Calculated properties

With DFT (PBEsol), we obtain for BaSeS (space group No. 9) a shear modulus (VRH average) of 12.47 GPa and an E$_{VRH}$ of 33.69 GPa.
Calculations on BaCuInH$_6$ (space group No. 216) with DFT (PBE) yield a V/N of 13.2 Å³/atom.
With r2SCAN+D3(BJ), we obtain for a freestanding sheet of CdTeMoO$_6$ (space group No. 113) (2 layers) a conduction band minimum below the vacuum level of 4.87 eV.
Calculations on the (010) surface of Ti$_2$PtNiSi$_2$ (space group No. 26) (14.5 Å film) with DFT (PBE) yield a WF of 4.12 eV.
Calculations on ZrSe$_2$ (space group No. 29) with DFT (PBEsol) yield a lattice parameter a of 6.674 Å, a unit-cell edge length b of 6.336 Å and a unit-cell edge length c of 6.381 Å.
With PBE+D3(BJ), we obtain for 1T-TiSe$_2$ an electronic DOS in a window of about ±0.4 eV centered on the Fermi energy of 0.319 states/eV per atom.
With r2SCAN meta-GGA, we obtain for W$_3$Cr$_2$MoN$_6$ (space group No. 146) an E$_{form}$ of -0.36 eV per atom.
With MACE-MPA-0 (machine-learned potential), we obtain for V$_\text{P}^{0}$ in In$_2$AlPAs$_2$ (space group No. 8) (30-atom cell, from the pure elements) an E$_f$ of 2.49 eV.
Calculations on the (010) surface of CdZnO2 (space group Pmn21) (12.2 Å film) with DFT-LDA (remark: doubtful: it includes the strain energy of another functional's geometry) yield a surface energy of 2.35 J/m2.
With DFT (PBEsol), we obtain for In substituting for Sn in Ag2CuSn (space group Pmn21) (1 in 8) an electronic DOS in a window of about ±0.4 eV centered on the Fermi energy of 0.269 states/eV per atom.
Calculations on Ta$_2$CuAl (space group No. 47) with PET-MAD-S 1.6 (machine-learned potential) (remark: without LO-TO splitting) yield a top zone-centre optical mode of 349 cm-1.
Measurements on ZrO2 (phase not stated) find an electron affinity of 2.4 eV. Calculations on the (001) surface of baddeleyite (ZrO$_2$) (8.0 Å film) with DFT (PBE) yield a conduction band minimum below the vacuum level of 3.18 eV.
Calculations on the (001) surface of α-Sr$_2$CrO$_4$ (6.3 Å film) with DFT (PBE) yield a WF of 2.18 eV.
In experiments on Mg (P63/mmc), the volume is 23.79 Å³/atom (diffraction). Calculations on bcc Mg with PET-MAD-S 1.6 (machine-learned potential) yield a V/N of 22.5 Å³/atom.
With r2SCAN meta-GGA, we obtain for the (100) surface of O'3-NaNiO$_2$ (10.0 Å film) a mean distance to the closest neighbouring atom of 1.974 Å, a film thickness t from the outermost nuclear positions of 9.402 Å and a shortest nearest-neighbor distance of 1.843 Å.
With DFT (PBE), we obtain for the (100) surface of CuSnO$_2$ (space group No. 129) (5.7 Å film) an electronic DOS in a window of about ±0.2 eV centered on the Fermi energy of 0.388 states/eV per atom.